Compound, Space group, System, lab value, Method, Remark, Highest phonon wavenumber at q = 0 (without LO–TO splitting) [cm^-1]
CdO, I4/m, "+3.6% uniaxial deformation along [100], cell otherwise fixed", "unstrained CdO (rocksalt, Fm-3m): highest zone-centre phonon = 262 cm⁻¹ (infrared measurements)", r²SCAN, without LO-TO splitting, 522
Zr₂IrCo₃, R3̄m, -, -, PET-OMat-S (machine-learned potential), without LO-TO splitting, 291